Simulation summary

PBE+D3(BJ) predicts that Cd_i^0 in NaCl-type CdS (simulation box of 32 atoms) has a calculated widest DOS gap near the Fermi level E_F of 0.302 eV and a calculated E_gap (HOMO-LUMO) of 0.000 eV. Experiment gives undoped CdS (phase not stated) a band gap of 2.42 eV (direct, bulk).
HSE06@PBE predicts that CdI2-type HfSe2 has a calculated widest DOS gap near the Fermi level E_F of 1.039 eV and a calculated E_gap (HOMO-LUMO) of 1.039 eV. In experiments on it, the band gap is 1.13 eV (1T octahedral layered).
PBE gives V_Si^0 (site 2 of 3) in Ge3Si3N8 (space group Pm) (simulation box of 28 atoms) a calculated widest DOS gap near the Fermi level E_F of 2.077 eV and a calculated E_gap (HOMO-LUMO) of 0.000 eV.
HSE06+D3(BJ) gives Si_Ga (site 1 of 4) in 4H-GaSe (with 4.17% silicon) a calculated widest DOS gap near the Fermi level E_F of 1.246 eV, a net μ_spin per cell of 0.997 μ_B and a highest spin moment of any atom of 0.074 μ_B. When GaSe (P63mc) is measured, the band gap is 3.0 eV (film, 2 layers, 77 K, scanning tunnelling spectroscopy).
revPBE+D3 gives In2GaAl3N6 (space group Cm) a calculated widest DOS gap near the Fermi level E_F of 1.757 eV and a calculated E_gap (HOMO-LUMO) of 1.757 eV.
PBE0 predicts that Ga2SeS (space group P3m1) has a calculated widest DOS gap near the Fermi level E_F of 2.659 eV and a calculated E_gap (HOMO-LUMO) of 2.659 eV.
PBEsol+U predicts that a neutral Ge-on-Ti antisite in TiGeO4 (space group Cmmm) (24-atom cell) has a calculated widest DOS gap near the Fermi level E_F of 1.932 eV and a calculated E_gap (HOMO-LUMO) of 1.932 eV.
LDA predicts that diamond cubic Si has a calculated widest DOS gap near the Fermi level E_F of 0.454 eV and a calculated E_gap (HOMO-LUMO) of 0.454 eV. In the lab, it shows a band gap of 1.1 eV (bulk).
PBE gives Ti2Pt2GeSi (space group R3m) a calculated widest DOS gap near the Fermi level E_F of 0.958 eV and a calculated E_gap (HOMO-LUMO) of 0.958 eV.
r²SCAN predicts that ScInGa2O6 (space group R3) has a calculated widest DOS gap near the Fermi level E_F of 3.161 eV and a calculated E_gap (HOMO-LUMO) of 3.161 eV.
HSE06+D3(BJ) gives β-Si3N4 (space group P63/m) a calculated widest DOS gap near the Fermi level E_F of 5.790 eV and a calculated E_gap (HOMO-LUMO) of 5.790 eV. Experiment gives Si3N4 (amorphous) a band gap of 5.0 eV (stoichiometric).
HSE06@PBE gives an isolated sheet of BiSb3S3Te3 a calculated widest DOS gap near the Fermi level E_F of 1.135 eV and a calculated E_gap (HOMO-LUMO) of 1.135 eV.
HSE06 gives Si5GeN8 (space group Pm) a calculated widest DOS gap near the Fermi level E_F of 5.628 eV and a calculated E_gap (HOMO-LUMO) of 5.628 eV.
HSE06 gives V_C^0 (next to 4 Ge) in GeSiC2 (space group P3m1) (simulation box of 32 atoms) a calculated widest DOS gap near the Fermi level E_F of 0.607 eV and a calculated E_gap (HOMO-LUMO) of 0.000 eV.
HSE06@PBE predicts that In2GaAlO6 (space group P1) has a calculated widest DOS gap near the Fermi level E_F of 2.992 eV and a calculated E_gap (HOMO-LUMO) of 2.992 eV.
BLYP predicts that O_F in BaCaF2Cl2 (space group P4mm) (1 out of 8) has a calculated widest DOS gap near the Fermi level E_F of 4.067 eV and a calculated E_gap (HOMO-LUMO) of 0.501 eV.